First-principles data

Calculations on GaIn2Ir2Pd (I4mm, #107) with AM05 yield a theoretical E_gap of 0.0 eV.
Calculations on awaruite (FeNi3) (uniaxial strain ε = -1% along [110]) with LDA yield a cell volume per atom of 10 Å^3/atom. As measured, unstrained FeNi3 (Pm-3m) has a volume of 11.14 Å³/atom (diffraction).
With PBEsol, we obtain for Cl5CoFSn (P1, #1) (at 0.5 GPa) a maximum local spin moment of 2.432 μ_B.
With PBEsol on HSE06 bands with spin–orbit coupling, we obtain for half-Heusler GePdTi (+1.5% (110) biaxial strain) an electron mobility averaged over all directions at 300 K of 96.67 cm²/Vs, a mean μe in the strained plane at 300 K of 101.7 cm²/Vs, an out-of-plane electron mobility at 300 K under in-plane strain of 86.72 cm²/Vs, a directionally averaged hole mobility at 300 K of 115.7 cm²/Vs, an average hole drift mobility in the plane of strain at 300 K of 74.97 cm²/Vs and a μh,⊥ (⊥ to strained plane, T = 300 K) of 197.1 cm²/Vs.
Calculations on CoAl7 (Fm-3m) (on the lattice of CoPd7) with LDA yield an electronic density of states near the Fermi level (within about 0.2 eV) of 0.494 states/eV per atom and a maximum local spin moment of 0.000 μ_B.
With HISS, we obtain for R-Nb2O5 (C2/m) (-3% uniaxial strain along [001], other dimensions held) (remark: doubtful) a lowest Γ-point phonon frequency excluding acoustic modes (imaginary reported as negative) of 103.4 cm-1.
With r2SCAN, we obtain for WNi2Ag (P4/mmm) an electron-phonon resistivity at 300 K of 11 μΩ cm.
Calculations on PtMnS4 (P2/m) with r2SCAN+rVV10+SOC (remark: not the ground state) yield a net spin moment of 0.5 μ_B/atom.
Calculations on GaNaO2 (R-3m, #166) with r2SCAN yield a formation energy from the elements of -1.7 eV per atom.
Calculations on F6GaKTl2 (Fm-3m, #225) with r2SCAN yield a cell volume per atom of 17 Å^3/atom.
Calculations on NbOFBr2 (C2) with r2SCAN+D3(BJ) yield a cell volume per atom of 23 Å^3/atom.
With r2SCAN, we obtain for L12 FePd3 (at 2.5 GPa) an electronic density of states near the Fermi level (within about 0.2 eV) of 0.564 states/eV per atom, an avg. Fermi velocity vF of 4.081 10⁵ m/s, a near-EF spin polarization of -44.61 % and a maximum local spin moment of 3.565 μ_B. Experiment gives FePd3 (Pm-3m) at ambient pressure an ordered moment of 3 μB (for Fe, atomically ordered, neutron diffraction).